Cs3MnO4 (I-42m) (on the lattice of Cs3ReO4) was studied in DFT (r2SCAN), where its highest spin moment of any atom equals 1.700 μ_B. Within DFT (PBEsol), Hf2Ti4PdSb (Pm, monoclinic) is found to have a V/N of 17.6 Å³ per atom. Within CAM-B3LYP, In6WO12 (R-3, rhombohedral) (-1.5% biaxial strain in the (11-20) plane) is found to have a calculated band gap E_g of 6.93 eV. Within hybrid DFT (HSE06), WNbTe4 (Cmm2) is found to have a calculated band gap E_g of 0.00 eV. Within DFT (PBEsol), Ti2Cu2Co2ZnAl (P-4m2, tetragonal) is found to have an elastic stiffness c33 of 211.4 GPa, an elastic stiffness c44 of 97.32 GPa, a VRH Poisson's ratio of 0.341, a longitudinal acoustic velocity (polycrystalline average) of 5.935 km s⁻¹, a polycrystalline transverse sound velocity of 2.917 km s⁻¹ and a Debye temperature Θ_D from the average sound velocity of 420.6 K. MgHg2Zn2Te5 (Imm2) was studied in DFT (r2SCAN), where its hole effective mass m_h* harmonically averaged over directions equals 0.198 mₑ. Within DFT (PBEsol), Na2LiSbS4 (I-4, tetragonal) (I-4 order with 33% unlike pairs) is found to have an electronic DOS in a window of about ±0.4 eV centered on the Fermi energy of 0.620 states/eV per atom and an E_rel (reference: I-4 ordering, 100% unlike pairs) of 240.3 meV atom⁻¹. Within vdW-DF2, TaPtSe4 (P-3m1) (P-3m1 order with 50% unlike pairs) (remark: doubtful: it includes the strain energy of another functional's geometry) is found to have a heat of formation of -0.35 eV atom⁻¹. Within DFT (r2SCAN), SnMoSe4 (C2/m) (remark: doubtful: it includes the strain energy of another functional's geometry) is found to have a heat of formation of -0.37 eV atom⁻¹. Within rVV10, C14H14Cl2N2OCd (P-1) is found to have a V/N of 10.9 Å³ per atom. Experimentally, it has a volume of 11.64 Å³/atom (293 K, diffraction). Within rVV10, C10H7Sb3 (P-1) is found to have a longest C bond length in the first coordination shell of 1.438 angstrom. SrBi2SnO6 (R3, rhombohedral) (-1.6% biaxial strain in the (10-10) plane) was studied in DFT (r2SCAN), where its V/N equals 16.1 Å³ per atom.